tetragonal CsLiI₂ (space group P4/nmm, no. 129) (+3% uniaxial strain along [001], other dimensions held) was studied in PBEsol+D3+SOC, where its calculated smallest direct gap equals 3.333 eV.
Within revPBE0, HfSe2 (space group R-3m) (at 0.5 GPa) is found to have a calculated smallest direct gap of 2.932 eV. Experimentally, HfSe2 (1T, P-3m1) at ambient pressure has a smallest direct gap of 2.02 eV (reflectivity).
Within HSE06, orthorhombic KLiO (space group Cmce, no. 64) (+0.75% shear strain between [100] and [010]) is found to have a calculated smallest direct gap of 4.125 eV.
Within r2SCAN0, tetragonal Zn₃SSe₂ (space group I-4m2, no. 119) is found to have a calculated smallest direct gap of 3.634 eV.